{"compound": "AlB2PAs2", "space_group": "Imm2", "system": "at 10 GPa", "method": "DFT-r2SCAN", "cell volume per atom [Å3/atom]": 14.7}
{"compound": "monoclinic GeAsSe", "space_group": "No. 12", "lab value": "GeAsSe (Pnna): volume 24.94 Å³/atom (diffraction)", "method": "vdW-DF3-opt1", "cell volume per atom [Å3/atom]": 24.2}
{"compound": "monoclinic Ca4CuAu3Ga2", "space_group": "No. 8", "method": "r2SCAN+D4+SOC", "cell volume per atom [Å3/atom]": 22.0}
{"compound": "rhombohedral InAl2BAs4", "space_group": "No. 160", "method": "MACE-MPA-0 (machine-learned potential)", "cell volume per atom [Å3/atom]": 22.7}
{"compound": "cubic RhCu", "space_group": "No. 221", "method": "MACE-MPA-0 (machine-learned potential)", "cell volume per atom [Å3/atom]": 13.2}
{"compound": "rhombohedral BaCdS2", "space_group": "No. 166", "lab value": "BaCdS2 (Pnma): volume 26.38 Å³/atom (diffraction)", "method": "DFT-r2SCAN", "cell volume per atom [Å3/atom]": 38.8}
{"compound": "cubic V6Sn2O", "space_group": "No. 225", "method": "r2SCAN+rVV10", "cell volume per atom [Å3/atom]": 13.8}
{"compound": "triclinic FeC2N2S2", "space_group": "No. 2", "lab value": "FeC2N2S2 (C2/m): volume 16.92 Å³/atom (10 K, diffraction)", "method": "BEEF-vdW", "cell volume per atom [Å3/atom]": 17.4}
{"compound": "In3AlAs2Sb2", "space_group": "Cmm2", "method": "DFT-PBEsol", "cell volume per atom [Å3/atom]": 29.9}
{"compound": "Na2CdSnSe4", "space_group": "I-4", "method": "optB88-vdW", "cell volume per atom [Å3/atom]": 31.0}
{"compound": "rhombohedral CdSc4P4S", "space_group": "No. 160", "method": "PBE0", "cell volume per atom [Å3/atom]": 25.8}
{"compound": "Be2SnSiAs4", "space_group": "I-4", "system": "+1.6% biaxial strain in the (110) plane", "method": "PET-OMat-S (machine-learned potential)", "cell volume per atom [Å3/atom]": 21.5}
{"compound": "orthorhombic Li4CuNCl2", "space_group": "No. 71", "method": "r2SCAN+SOC", "cell volume per atom [Å3/atom]": 15.6}
{"compound": "rhombohedral NaOsF6", "space_group": "No. 148", "method": "r2SCANh", "cell volume per atom [Å3/atom]": 13.1}
{"compound": "rhombohedral La6MoO12", "space_group": "No. 148", "system": "(10-10)-plane biaxial strain: -0.75%", "method": "MACE-MPA-0 (machine-learned potential)", "cell volume per atom [Å3/atom]": 16.1}
{"compound": "orthorhombic ScTiIr2", "space_group": "No. 65", "method": "DFT-r2SCAN", "cell volume per atom [Å3/atom]": 15.7}
{"compound": "TiMo2AlN4", "space_group": "P3m1", "method": "PET-OMAD-S (machine-learned potential)", "cell volume per atom [Å3/atom]": 11.5}
{"compound": "tetragonal ordered Mg0.5Zn0.5Sr", "space_group": "No. 123", "method": "MACE-MPA-0 (machine-learned potential)", "cell volume per atom [Å3/atom]": 33.3}
{"compound": "monoclinic GaSeF", "space_group": "No. 12", "method": "SevenNet-l3i5+D3(BJ) (machine-learned potential)", "cell volume per atom [Å3/atom]": 18.2}
{"compound": "cubic PdGa2F6", "space_group": "No. 225", "method": "DFT-PBEsol", "cell volume per atom [Å3/atom]": 15.0}
{"compound": "tetragonal VCo3Ga2", "space_group": "No. 123", "method": "HSEsol", "cell volume per atom [Å3/atom]": 11.1}
{"compound": "GaBNP", "space_group": "Pmc21", "method": "vdW-DF2", "cell volume per atom [Å3/atom]": 12.9}
{"compound": "trigonal ordered Mg0.5Zn0.5Te", "space_group": "No. 162", "method": "SevenNet-l3i5 (machine-learned potential)", "cell volume per atom [Å3/atom]": 25.6}
{"compound": "triclinic AgCuGa2SeSTe2", "space_group": "No. 1", "method": "DFT-r2SCAN", "cell volume per atom [Å3/atom]": 25.1}
{"compound": "C49 zirconium disilicide", "system": "uniaxial strain ∥ [100]: -1.5%", "lab value": "unstrained ZrSi2 (Cmcm): volume 16.79 Å³/atom (diffraction)", "method": "PET-OMat-S (machine-learned potential)", "cell volume per atom [Å3/atom]": 16.8}
{"compound": "tetragonal RuPt3", "space_group": "No. 123", "method": "MACE-MPA-0 (machine-learned potential)", "cell volume per atom [Å3/atom]": 15.2}
{"compound": "trigonal CsScCdF6", "space_group": "No. 149", "method": "mBEEF", "cell volume per atom [Å3/atom]": 20.9}
{"compound": "hexagonal NdCuSi", "space_group": "No. 194", "lab value": "volume 20.01 Å³/atom (diffraction)", "method": "HISS", "cell volume per atom [Å3/atom]": 20.2}
{"compound": "trigonal GaGeP", "space_group": "No. 156", "method": "MS-PBEl", "cell volume per atom [Å3/atom]": 21.5}
{"compound": "rhombohedral ordered HgS0.2Se0.2Te0.6", "space_group": "No. 160", "system": "uniaxial strain ∥ [0001]: -1%", "method": "SOGGA", "cell volume per atom [Å3/atom]": 31.0}
{"compound": "cubic AgSnSb", "space_group": "No. 216", "method": "PBEsol+D3(BJ)", "cell volume per atom [Å3/atom]": 24.4}
{"compound": "rhombohedral BaSrPtGe", "space_group": "No. 160", "method": "OFR2", "cell volume per atom [Å3/atom]": 35.1}